We ran DFT (PBEsol) on cubic ZnIn₂S₄ [Fd-3m] (remark: without LO-TO splitting) and found that its highest zone-center phonon is 350 cm-1. When RuNbCN [R3m] is calculated with DFT (PBEsol) (remark: without LO-TO splitting), the highest zone-center phonon is 753 cm-1. Experiment gives unstrained GaSb (zinc blende, F-43m) a highest zone-centre phonon of 225.6 cm⁻¹ (Raman scattering). When cubic GaSb (+1% biaxial strain parallel to (001)) is calculated with DFT (PBEsol) (remark: without LO-TO splitting), the highest zone-center phonon is 217 cm-1. When Ba2CuO2Cl [R-3m] is calculated with DFT (PBEsol) (remark: without LO-TO splitting), the highest zone-center phonon is 645 cm-1.